## Li2Mn2B2O7 [P21/m]
r²SCAN results
maximum local spin moment: 3.760 μ_B

## CsCdI<sub>2</sub>Br [#47]
PBE+SOC results
calculated band-gap energy: 1.28 eV

## Mo4Cr2CN5 [P3m1], -1.2% biaxial strain in the (0001) plane
PBEsol results
cell volume per atom: 9.1 A^3/atom

## CaMnAsBr [#25]
HSE06 results
remark: not the ground state
net spin moment: 1.25 Bohr magnetons per atom

## AlCl₃, ultrathin sheet, in-plane strain: +1%, biaxial
r²SCAN results
valence band maximum below the vacuum level: 8.34 eV

## ZrMoP [P-62m], +1.6% biaxial strain in the (0001) plane
PBEsol results
a: 6.991 Å
length of lattice vector c: 3.376 Å
ρ<sub>calc</sub>: 7.605 g/cm^3
avg. NN distance r<sub>NN</sub>: 2.581 Å
shortest Zr–neighbor distance in the first coordination shell: 2.717 Å
longest Zr bond length in the first coordination shell: 2.988 Å

## rutile titanium(IV) oxide [#136], under biaxial strain of +3% in the (110) plane, other dimensions fixed
PBEsol results
strain energy per atom: 34.24 meV per atom
⟨σ<sub>∥</sub>⟩ (tension positive): 16.38 GPa

## Ge2STe [Cm], -2.25% biaxial strain in the (100) plane, other dimensions held
PBE results
calculated band-gap energy: 0.22 eV

## In<sub>2</sub>O (diindium monoxide) [#224], in the Hg<sub>2</sub>O lattice
r²SCAN results
N(E) within ~0.2 eV of E<sub>F</sub>: 0.470 states/eV per atom

## Se (elemental selenium) [#51]
PBE+D3(BJ) results
N(E) within ~0.4 eV of E<sub>F</sub>: 0.505 states/eV per atom

## YSc<sub>2</sub>Ga<sub>2</sub>N<sub>5</sub> [#160], in the YSc<sub>2</sub>In<sub>2</sub>N<sub>5</sub> lattice
r²SCAN results
directional harmonic mean hole mass ⟨1/m<sub>h</sub>*⟩⁻¹: 0.642 m0

## β-trisilicon tetranitride [#176], under biaxial strain of +1.6% in the (11-20) plane
PBEsol results
cell volume per atom: 10.7 A^3/atom
experiment: unstrained Si3N4 (P63/m): volume = 10.42 Å³/atom (diffraction)

## HfTaO<sub>4</sub> [#115]
PBE results
N(E) within ~0.2 eV of E<sub>F</sub>: 0.686 states/eV per atom

## KAl<sub>2</sub>TaO<sub>6</sub> [#99]
RPBE results
remark: doubtful: the gap is so narrow that the bands may be inverted
average electron effective mass: 0.37 m0

## ScIn<sub>2</sub>N<sub>3</sub> [#36]
HSE06 results
calculated band-gap energy: 2.56 eV

## high-temperature clinoenstatite (MgSiO3) [C2/c], -1.5% biaxial strain in the (001) plane
r2SCAN+rVV10 results
calculated band-gap energy: 5.48 eV
experiment: unstrained MgSiO3 (enstatite, Pbca): band gap = 8.8 eV (300 K, normal-incidence specular reflectance)

## CdBrI [#156]
optB88-vdW results
bulk elastic modulus: 20 GPa

## HfZr<sub>2</sub>CN<sub>2</sub> [#156]
PBE results
formation energy from the elements: -1.52 eV atom⁻¹

## GeSb2SeTe3, sheet, +2% biaxial strain in its plane
PET-OMAD-S (machine-learned potential) results
min. optical phonon freq. at Γ (imag. as negative): 32.76 cm^-1

## Hf<sub>4</sub>ZrW<sub>3</sub>C<sub>8</sub> [#8], under biaxial strain of +2.4% in the (001) plane
PBEsol results
N(E) within ~0.4 eV of E<sub>F</sub>: 0.273 states/eV per atom
⟨σ<sub>∥</sub>⟩ (tension positive): 13.52 GPa

## Mg<sub>3</sub>Ag<sub>2</sub>S<sub>4</sub> [#215]
PBE+D3(BJ) results
formation energy from the elements: -0.92 eV atom⁻¹

## HfSeTe [#11]
PBEsol results
N(E) within ~0.4 eV of E<sub>F</sub>: 0.169 states/eV per atom

## PbCaO<sub>2</sub> [#187]
r2SCAN+D3(BJ) results
average electron effective mass: 0.98 m0

## Ga<sub>3</sub>B<sub>3</sub>N<sub>5</sub>P [#156], in the Al<sub>3</sub>B<sub>3</sub>N<sub>5</sub>P lattice
rev-vdW-DF2 results
N(E) within ~0.4 eV of E<sub>F</sub>: 0.137 states/eV per atom

## Pb<sub>2</sub>SiGe<sub>3</sub> [#8]
LDA results
cell volume per atom: 26.1 A^3/atom

## NaCdSb [Pnma]
PBEsol results
min. optical phonon freq. at Γ (imag. as negative): 33.79 cm^-1

## TiMoN2 [P3m1]
SevenNet-l3i5 (machine-learned potential) results
min. optical phonon freq. at Γ (imag. as negative): 82.02 cm^-1

## NaAlNBr [#160]
PET-MAD-S 1.6 (machine-learned potential) results
cell volume per atom: 23.4 A^3/atom

## Bi<sub>2</sub>WO<sub>6</sub> (bismuth tungsten oxide) [#64], -1% [001] uniaxial strain
PBEsol results
calculated direct gap E<sub>g</sub>,dir: 0.879 eV

## MgCo4O5 [R3m]
PBE results
cell volume per atom: 11.6 A^3/atom

## alpha-zirconium monosilicide [#62]
WC results
N(E) within ~0.2 eV of E<sub>F</sub>: 0.265 states/eV per atom

## La5Si3 [P63/mcm]
PBEsol results
cell volume per atom: 28.5 A^3/atom
experiment: La5Si3 (I4/mcm): volume = 28.05 Å³/atom (diffraction)